DFT results

Task: estimate the GGA-PBE result for Al11NiTi4 (P4mm).
Answer: net moment 0.0 μB per atom

Q: What does GGA-PBEsol give for CdYTlN2 (Pmm2)?
A: The density of states within about 0.2 eV of the Fermi level is 0.045 states/eV per atom.

Q: What does LDA give for GeSSe (P3m1)?
A: The volume is 20 Å³ per atom.

Q: What does GGA-PBE give for a freestanding sheet of ZrS2?
A: The ionization potential is 6.9 eV.

Task: estimate the r2SCAN+rVV10 result for TaTiSiGe (Pmm2) ([010] axis strained by +2%, remaining dimensions unchanged).
Answer: density of states within about 0.2 eV of the Fermi level 0.494 states/eV per atom

Task: estimate the GGA-PBE result for MnSe (P6_3/mmc) (remark: not the ground state).
Answer: density of states within about 0.2 eV of the Fermi level 0.761 states/eV per atom, mean Fermi velocity 3.898 10⁵ m/s, spin polarisation near the Fermi level -6.19 % and largest spin moment on one atom 3.641 μB

Task: estimate the SCAN result for γ-Nb4N3 (I4/mmm) (+1.5% (110) biaxial strain).
Answer: density of states within about 0.2 eV of the Fermi level 0.363 states/eV per atom, energy relative to the unstrained cell 8.791 meV/atom and mean in-plane stress, positive in tension 8.034 GPa

Task: estimate the revPBE+SOC result for α-Ti.
Answer: density of states within about 0.2 eV of the Fermi level 1.028 states/eV per atom

Q: What does vdW-DF give for NbVLi2O6 (Fm-3m) (remark: doubtful)?
A: The hole mass (harmonic mean over directions) is 1.612 m_e.

Q: What does GGA-PBEsol give for α-quartz SiO2 (P3_221) (-1.5% (11-20) biaxial strain)?
A: The volume is 12 Å³ per atom.
When unstrained SiO2 (P3221) is measured, the volume is 12.56 Å³/atom (298 K, diffraction).

Task: estimate the optB86b-vdW result for awaruite (FeNi3).
Answer: volume 11 Å³ per atom
Experiment gives it a volume of 11.14 Å³/atom (diffraction).

Task: estimate the LAK result for NbTaSc2O8 (P2).
Answer: calculated band gap 4.3 eV

Q: What does MACE-MPA-0 (machine-learned potential) give for WHfCN (R3m)?
A: The shear modulus (Hill average) is 114.9 GPa, the Young's modulus (Hill average) is 303.3 GPa, the elastic constant C11 is 434.6 GPa, the elastic constant C12 is 222.1 GPa, the elastic constant C13 is 206.3 GPa and the elastic constant C33 is 388.4 GPa.

Task: estimate the r²SCAN result for ordered Zr0.125Hf0.875Si (Pmmm).
Answer: volume 18 Å³ per atom

Task: estimate the GGA-PBEsol result for ordered Mg0.5Cd0.5Te (P-4m2) ([001] axis strained by -2.4%, remaining dimensions unchanged).
Answer: energy relative to the unstrained cell 3.090 meV/atom and uniaxial stress, positive in tension -1.195 GPa

Task: estimate the GGA-PBEsol result for ordered Hf0.75Zr0.25N (C2/m) (under uniaxial strain of +3% in the [010] direction).
Answer: density of states within about 0.2 eV of the Fermi level 0.307 states/eV per atom, energy relative to the unstrained cell 11.18 meV/atom and uniaxial stress, positive in tension 10.39 GPa

Task: estimate the LDA result for 1T-SnSe2 (P-3m1) (under uniaxial strain of -2.25% in the [0001] direction).
Answer: lowest optical phonon at the zone centre (negative if imaginary) 133.0 cm⁻¹

Task: estimate the SevenNet-l3i5 (machine-learned potential) result for SnPbBi2O6 (R-3).
Answer: shear modulus (Hill average) 28.98 GPa, Young's modulus (Hill average) 75.25 GPa, elastic constant C11 115.4 GPa, elastic constant C12 66.83 GPa, elastic constant C13 27.50 GPa and elastic constant C33 97.34 GPa

Q: What does PBE+D3(BJ) give for 2H-WSe2 (-1.2% (0001) biaxial strain)?
A: The lattice constant a is 3.241 Å, the lattice constant c is 12.85 Å, the density is 9.708 g/cm³, the mean distance to the nearest neighbour is 2.529 Å, the shortest distance from W to its first shell of neighbours is 2.529 Å and the longest distance from W to its first shell of neighbours is 2.529 Å.
In experiments on unstrained WSe2 (2H, P63/mmc), a = 3.286 Å. In experiments on unstrained WSe2 (hexagonal, P63/mmc), the density is 9 g/cm³.

Q: What does SCAN give for Ta2WN3 (P-6) (remark: doubtful: it includes the strain energy of another functional's geometry)?
A: The energy of formation is -0.8 eV per atom.

Task: estimate the EAM (force field) result for γ-TiCu (P4/nmm) (+0.5% biaxial strain in the (100) plane).
Answer: volume 15 Å³ per atom
Measurements on unstrained TiCu (P4/nmm) find a volume of 14.22 Å³/atom (diffraction).

Task: estimate the HSE06@PBE result for Li3N (P6/mmm) (+1% (0001) biaxial strain).
Answer: calculated band gap 2.1 eV
As measured, unstrained Li3N (P6/mmm) has a band gap of 2.2 eV (300 K).

Task: estimate the MACE-MPA-0 (machine-learned potential) result for CrMo2N3 (R-3c).
Answer: elastic Debye temperature 705.3 K

Task: estimate the GW (G0W0 from PBE) result for rhombohedral TiBaO3 (+3% biaxial strain in (0001), no Poisson relaxation).
Answer: calculated band gap 4.6 eV
Measurements on TiBaO3 (P4mm) find a band gap of 3.2 eV (undoped).

Q: What does GGA-PBE give for MoSiC2 (P-4m2) (+3% (001) biaxial strain)?
A: The density of states within about 0.2 eV of the Fermi level is 0.664 states/eV per atom, the mean Fermi velocity is 3.903 10⁵ m/s and the mean in-plane stress, positive in tension is 7.686 GPa.

Q: What does GGA-PBEsol give for antifluorite K2Se (Fm-3m) (+3% (001) biaxial strain)?
A: The mean electron mass is 0.32 electron masses.

Task: estimate the GGA-PBE result for Al3InP3As (Pmm2).
Answer: volume 23 Å³ per atom

Task: estimate the GGA-PBEsol result for Fe2CoNi2 (I4mm).
Answer: lattice constant a 2.429 Å, lattice constant c 18.10 Å, density 8.955 g/cm³ and mean distance to the nearest neighbour 2.429 Å

Q: What does r2SCAN+D3(BJ)-ATM give for fluorite-type SrCl2 (Fm-3m) (-1% (001) biaxial strain)?
A: The lowest optical phonon at the zone centre (negative if imaginary) is 149.6 cm⁻¹, the mean electronic relative permittivity is 2.807, the long-wavelength refractive index (mean over directions) is 1.675 and the birefringence (extraordinary less ordinary index) is 0.003.
Experimentally, unstrained SrCl2 (Fm-3m) has an electronic permittivity of 2.86 (single crystal, 300 K, from classical oscillator fit to measured reflectivity, far-infrared reflectivity) and a refractive index of 1.6.

Q: What does LDA give for InAlGaScO6 (R3) (under uniaxial strain of +0.75% in the [0001] direction)?
A: The energy relative to the unstrained cell is 0.416 meV/atom and the uniaxial stress, positive in tension is 1.813 GPa.

Task: estimate the GGA-PBEsol result for LiNiLa (P-62m) (under uniaxial strain of -1.2% in the [0001] direction).
Answer: density of states within about 0.2 eV of the Fermi level 0.627 states/eV per atom

Q: What does GGA-PBEsol give for Cd3Sc2Sb4 (P-43m) (under an applied pressure of 1 GPa)?
A: The lattice constant a is 6.500 Å, the density is 5.528 g/cm³, the mean distance to the nearest neighbour is 2.811 Å and the mean distance from the Cd site to its 4 nearest neighbours is 2.818 Å.